Computed values

## lanthanum chromium oxide (Pnma), AFM, alternating (110) planes
PBE+U results
magnetization M: 0.00 Bohr magnetons per atom

## PtFe (P4/mmm)
PBEsol results
magnetization M: 1.43 Bohr magnetons per atom
expt.: Fe0.5Pt0.5 (alloy, Fm-3m): saturation moment per atom = 1.48 μB (4.2 K, magnetization)

## CrAu₄ (I4/m), AFM, alternating (110) planes
PBE results
magnetization M: 0.00 Bohr magnetons per atom

## HfTi₂VO₈ (Cmmm), biaxial ε∥ = +1.6%, (010) plane
SCAN results
magnetization M: 0.08 Bohr magnetons per atom

## Mn2HgTe3 (I-4m2), spins alternating (100) planes
PBEsol results
magnetization M: 0.00 Bohr magnetons per atom

## trirutile nickel tantalate
PBE+U results
magnetization M: 0.22 Bohr magnetons per atom

## V₃S₄Se₂ (P-3m1)
LDA results
magnetization M: 0.13 Bohr magnetons per atom

## RuCoNi (P2₁/m), (100) biaxial strain, ε∥ = +1.5%, ε⊥ = 0
PBE results
magnetization M: 0.55 Bohr magnetons per atom

## sodium chromium oxide (C2/m), biaxial ε∥ = -1.5%, (001) plane
LDA results
magnetization M: 0.00 Bohr magnetons per atom

## AlCNi₃ (Pm-3m), using the MgCNi₃ cell parameters
TPSS results
magnetization M: 0.00 Bohr magnetons per atom

## ThFe2 (Fd-3m), spins ferromagnetic
PBEsol results
magnetization M: 0.96 Bohr magnetons per atom

## Mn₃SSe₂ (C2/m), (010) biaxial strain, ε∥ = +4.5%, ε⊥ = 0
PBEsol results
magnetization M: 0.00 Bohr magnetons per atom

## MnVN2Br2 (P-6m2), -0.75% biaxial strain in the (0001) plane
LDA results
magnetization M: 0.86 Bohr magnetons per atom

## Ni₅Au₂ (C2/m), biaxial ε∥ = -1%, (001) plane
PBEsol results
magnetization M: 0.39 Bohr magnetons per atom

## CsTiICl₂ (P4/mmm), -1.5% [100] uniaxial strain
revPBE results
magnetization M: 0.40 Bohr magnetons per atom

## Li₂MgMnPd₄ (R-3m), biaxial ε∥ = -2.4%, (0001) plane
PBEsol results
magnetization M: 0.55 Bohr magnetons per atom

## silver chromium diselenide (R3m), AFM, alternating (0001) planes
HSE03 results
magnetization M: 0.00 Bohr magnetons per atom
expt.: AgCrSe2 (hexagonal delafossite-type, polar R3m): saturation moment per atom = 0.7 μB (single crystal, in a saturating field, pulsed-field magnetization)

## ordered W₀.₅Mo₀.₅Co₃ (P-6m2), +2% [11-20] uniaxial strain
vdW-DF2 results
magnetization M: 0.23 Bohr magnetons per atom

## BiVSe4 (P-6m2)
PBE+D3(BJ) results
magnetization M: 0.17 Bohr magnetons per atom

## NaGd₄MnO₈ (Cmmm)
PBE+U results
magnetization M: 2.29 Bohr magnetons per atom

## RhCo (R-3m), +2% [11-20] uniaxial strain
PBEsol results
magnetization M: 1.17 Bohr magnetons per atom

## NaCrTeS4 (P2/m), -4.5% uniaxial strain along [010]
PBE results
magnetization M: 0.43 Bohr magnetons per atom

## iron monoboride (Cmcm)
PBEsol results
magnetization M: 0.60 Bohr magnetons per atom
expt.: FeB (FeB type, Pnma): saturation moment per atom = 0.56 μB (bulk magnetic measurements)

## Mn₃SnC (Pm-3m), (001) biaxial strain, ε∥ = +2%, ε⊥ = 0
LAK results
magnetization M: 1.82 Bohr magnetons per atom
expt.: unstrained Mn3SnC (perovskite, Pm-3m): saturation moment per atom = 0.42 μB (ferromagnetic, per Mn atom)

## Ti2ReMoS8 (P3m1)
PBE+D3(BJ) results
magnetization M: 0.04 Bohr magnetons per atom

## CoNi₂Cu (P3m1)
PBE results
magnetization M: 0.70 Bohr magnetons per atom

## CrW₂CN₂ (Imm2)
r2SCAN results
remark: not the ground state
magnetization M: 0.45 Bohr magnetons per atom

## Fe₂Mo₂O₇ (Fdd2)
r2SCAN results
magnetization M: 0.00 Bohr magnetons per atom

## Hf2NbTiO8 (P-42m), +1.6% uniaxial strain along [001], other dimensions held
PBE results
magnetization M: 0.08 Bohr magnetons per atom

## MnFePd₃Ni₃ (P4mm)
PBEsol results
magnetization M: 1.21 Bohr magnetons per atom

## Sr₂ZrRuO₆ (P4/mmm)
LDA results
remark: not the ground state
magnetization M: 0.00 Bohr magnetons per atom

## CoPtCu (P3m1), using the CoNiCu cell parameters
PBEsol results
magnetization M: 0.55 Bohr magnetons per atom